Crystal & Symmetry & System & Theory & Ionisation energy [eV] & observed \\
\hline
Ra2InSb2F & P42/mcm & (100) surface & r2SCAN+rVV10 & 3.58 & - \\
Tl2WO4 (thallium(I) tungstate) & C2221 & (001) facet & r2SCAN+rVV10 & 5.82 & - \\
CsAcO2 & P63/mmc & (0001) surface & r2SCAN+rVV10 & 2.07 & - \\
Cd6GeTe8(100) & Imm2 & - & r2SCAN+rVV10 & 5.06 & - \\
TaOBr3 & P42/mnm & (110) surface & r2SCAN+rVV10 & 7.21 & - \\
NaB3N & P-3m1 & (0001) surface & r²SCAN & 1.14 & - \\
NaSr4O4F(310) & I4/m & - & r²SCAN & 3.66 & - \\
IrPS & Pca21 & (010) surface & r2SCAN+rVV10 & 5.72 & - \\
SrGe2B2O8(100) & Pnma & - & r²SCAN & 7.10 & - \\
Sr4Ca2Hf3O10S2 & P21/c & (100) surface & r²SCAN & 5.76 & - \\
GeSbSe2Br(0001) & R-3m & - & r2SCAN+rVV10 & 5.81 & - \\
CsInH4 & Pnma & (001) surface & r²SCAN & 6.24 & - \\
cadmoselite (cadmium selenide) & - & (10-10) facet & r2SCAN+rVV10 & 5.97 & CdSe (P63mc): ionisation energy 6.62 eV (photoemission) \\
AgTaW3S8 (silver tantalum tungsten sulfide) & P63/mmc & (0001) facet & r²SCAN & 4.44 & - \\
BaMnO2 (barium manganese oxide) & P3121 & (01-12) facet & r²SCAN & 3.38 & - \\
Mg2TaN3 (magnesium tantalum nitride) & C2/m & (10-1) facet & r²SCAN & 4.51 & - \\
chalcopyrite In0.5Al0.5As(110) & - & - & r2SCAN+rVV10 & 5.41 & - \\
ordered SbTe0.5Se2.5(110) & Cmcm & - & r2SCAN+rVV10 & 5.24 & - \\
MgMoO3 (magnesium molybdenum oxide) & P-1 & (211) facet & r²SCAN & 4.06 & - \\
Ag2Te2O7 & Imma & (100) surface & r²SCAN & 5.16 & - \\
ZnSe2O5 (zinc diselenite) & Pbcn & (001) facet & r2SCAN+rVV10 & 6.30 & - \\
BaB2O4 (barium borate) & R-3 & (01-15) facet & r2SCAN+rVV10 & 5.57 & - \\
Ga2Te3 (digallium tritelluride) & C2221 & (310) facet & r2SCAN+rVV10 & 5.44 & - \\
HfReO4(AsO4) & P21/m & (001) facet & r2SCAN+rVV10 & 8.80 & - \\